copper scandium fluoride CuScF4 (R-3m, no. 166) by PBE -> D_calc 4.165 g/cm^3, nearest-neighbor distance averaged over all atoms 2.147 Å, length of lattice vector a 3.730 Å, lattice parameter c 18.31 Å, avg. NN distance at the Sc site (8 neighbors) 2.161 Å
C2SiW (R3m, no. 160) by PBE -> D_calc 8.328 g/cm^3, nearest-neighbor distance averaged over all atoms 1.938 Å, length of lattice vector a 3.109 Å, lattice parameter c 16.86 Å, avg. NN distance at the W site (4 neighbors) 2.063 Å
TiSnS2Se2 (P3m1) by rev-vdW-DF2 -> D_calc 4.745 g/cm^3, nearest-neighbor distance averaged over all atoms 2.574 Å, length of lattice vector a 3.611 Å, lattice parameter c 12.04 Å, avg. NN distance at the Ti site (6 neighbors) 2.575 Å
YScSn (I4/mmm) by PBE -> D_calc 5.237 g/cm^3, nearest-neighbor distance averaged over all atoms 3.106 Å, length of lattice vector a 4.448 Å, lattice parameter c 16.20 Å, avg. NN distance at the Sn site (9 neighbors) 3.149 Å
Cu3GeO4 (Cm, no. 8) by rev-vdW-DF2 -> D_calc 6.064 g/cm^3, nearest-neighbor distance averaged over all atoms 1.935 Å, length of lattice vector a 5.395 Å, cell parameter along the b axis 3.912 Å, lattice parameter c 8.902 Å, interaxial angle β in the conventional cell 107.5 °
magnesium cobalt oxide MgCo2O3 (P3m1, no. 156) by PBEsol -> D_calc 4.655 g/cm^3, nearest-neighbor distance averaged over all atoms 1.934 Å, length of lattice vector a 3.196 Å, avg. NN distance at the Co site (4 neighbors) 1.938 Å
NiRuAl5 intermetallic (R3m, no. 160) by PBEsol -> D_calc 4.847 g/cm^3, nearest-neighbor distance averaged over all atoms 2.584 Å, length of lattice vector a 2.809 Å, lattice parameter c 44.33 Å, avg. NN distance at the Ru site (12 neighbors) 2.680 Å
barium germanide Ba2Ge (Pnma, no. 62) by PBE -> D_calc 4.807 g/cm^3, nearest-neighbor distance averaged over all atoms 3.370 Å, length of lattice vector a 8.566 Å, cell parameter along the b axis 5.473 Å, lattice parameter c 10.24 Å, avg. NN distance at the Ge site (9 neighbors) 3.617 Å [experimental value: a = 8.38, b = 5.48, c = 10.04 Å (diffraction, on the paper's own axes)]